Calculated properties

CuCoO2 [P63/mmc] / r²SCAN+U+rVV10 / V/N: 9.7 Å^3/atom; vs measured: CuCoO2 (R-3m): volume 10.05 Å³/atom (diffraction)
MgZr6N [P-1, #2] / r2SCAN / elastic shear modulus: 39 GPa / tensile modulus: 102 GPa
Bi3AsTe3S3 [R3m, #160] / r²SCAN+rVV10 / magnetic moment: 0.00 Bohr magnetons per atom
shirokshinite (K0.5Na0.5MgSi2O5F) / HSE06 / theoretical band-gap energy: 7.27 eV
InAsSe [P21/m] / HSE06 / theoretical band-gap energy: 0.91 eV
C36 MgNi2 [P63/mmc], (10-10) surface / r2SCAN (remark: on (10−10), C next to Ni, O to Mg) / dissociation barrier of adsorbed CO2 (r2SCAN): 0.47 eV
m-lithium manganese(III) oxide / r²SCAN+U / crystallographic density Dx: 4.22 g/cm^3 / ΔE vs. competing phases: 15 meV atom⁻¹; vs measured: LiMnO2 (orthorhombic, Pmmn): density 4.2 g/cm³
CaSn2O4 [Imma, #74] / r2SCAN / magnetic moment: 0.00 Bohr magnetons per atom
V2Mn3Ga [P-3m1, #164], (11-20) surface plane / r2SCAN (remark: on (11−20), O next to V, H to Mn and V) / dissociation barrier of adsorbed H2O (r2SCAN): 0.45 eV / energy of the H2O dissociation transition state with the r2SCAN functional: -0.324 eV
TiWB2 [Amm2, #38] / RPA on RPBE's orbitals, for r²SCAN's lowest face / surface energy in the random phase approximation: 3.57 J/m2
Ba2RhZn [P6_3/mmc, #194] / r²SCAN+rVV10 / crystallographic density Dx: 5.25 g/cm^3 / ΔE vs. competing phases: -32 meV atom⁻¹ / cohesive energy of the solid: 3.31 eV atom⁻¹ / D(EF): 0.76 per eV per atom
Zn15Ge17O48 [R3], no spin / r²SCANh / E_form: -1.74 eV atom⁻¹
SrMoN2 [P6_3/mmc, #194] / r2SCAN / V/N: 12.3 Å^3/atom
CaLa7Ta8O8N16 [P1, #1], (11-1) surface plane / r2SCAN / surface energy: 1.55 J/m2
Ti5Rh6Al [Immm, #71], (100) surface plane / LDA / surface energy: 2.46 J/m2
WIr31 [Pm-3m, #221] / r2SCAN / V/N: 14.2 Å^3/atom
Ag16HgGa8Al7Te32 [I-4, #82] / r²SCAN+rVV10 / crystallographic density Dx: 5.77 g/cm^3 / ΔE vs. competing phases: 7 meV atom⁻¹ / cohesive energy of the solid: 3.15 eV atom⁻¹ / D(EF): 0.18 per eV per atom
TaVMo2B4 [Amm2] / r2SCAN / elastic shear modulus: 215 GPa / tensile modulus: 524 GPa
LaAl11 [I4_1/amd, #141], (110) surface plane / r2SCAN / surface energy: 0.93 J/m2
Cs5Bi4 [C2/m] / r²SCAN+rVV10 / crystallographic density Dx: 5.84 g/cm^3 / ΔE vs. competing phases: 1 meV atom⁻¹ / cohesive energy of the solid: 2.11 eV atom⁻¹ / D(EF): 0.50 per eV per atom
Ta6Al7 [R-3m, #166] / r2SCAN / crystallographic density Dx: 10.14 g/cm^3 / ΔE vs. competing phases: 27 meV atom⁻¹ / cohesive energy of the solid: 5.91 eV atom⁻¹ / D(EF): 0.65 per eV per atom
LaRuSi3 [I4mm, #107] / r2SCAN / magnetic moment: 0.00 Bohr magnetons per atom
Ag2ZnSiTe4 [I-4, #82] / HSE06 / E_form: -0.30 eV atom⁻¹
Ba5In2Bi6 [Pbam, #55], (120) surface plane / r²SCAN+rVV10 / surface energy: 0.47 J/m2
SiTeS [P2_1/c, #14] / r²SCAN+rVV10 / magnetic moment: 0.00 Bohr magnetons per atom
Pb4Sn11MoTe16 [I4/mmm, #139] / r²SCAN+rVV10 / crystallographic density Dx: 6.95 g/cm^3 / ΔE vs. competing phases: 67 meV atom⁻¹ / cohesive energy of the solid: 3.28 eV atom⁻¹
NiAs-type magnesium telluride, Br-on-Te substitution / the study of a defect (r²SCAN+rVV10, against HSE06's band edges) / E_form (mid-gap Fermi level, growth conditions favoring the defect): -0.28 eV
Bi24ZrSb7S48 [P1, #1] / r²SCAN+rVV10 / V/N: 25.6 Å^3/atom
LiMg6Ga [Amm2], (001) surface / the study of adsorption in HSE06+D4 (starting from r²SCAN's structures) / HSE06-D4 Ead of Cl: -2.107 eV
ordered Sr0.5Ca0.5O2 [C2/m, #12] / DD-RSH-CAM with spin-orbit coupling / theoretical band-gap energy: 7.00 eV
tolovkite (IrSbS) [P2_13, #198] / HSE06 / E_form: -0.67 eV atom⁻¹
Ca7Ag16MgTe16 [P-3m1, #164] / HSEsol / magnetic moment: 0.00 Bohr magnetons per atom